{"compound": "zinc blende SnC", "method": "PBE", "atomic volume [Å^3/atom]": 16}
{"compound": "ordered Na0.5Li0.5NbO3", "space_group": "R3", "system": "under biaxial strain of -1% in the (10-10) plane", "method": "PET-OMAD-S (machine-learned potential)", "atomic volume [Å^3/atom]": 11}
{"compound": "TaNO", "space_group": "C2/m", "method": "PBEsol", "atomic volume [Å^3/atom]": 13, "measured": "volume = 13.51 Å³/atom (diffraction)"}
{"compound": "TiCs2BrI5", "space_group": "I4mm", "method": "PET-OMAD-S (machine-learned potential)", "atomic volume [Å^3/atom]": 39}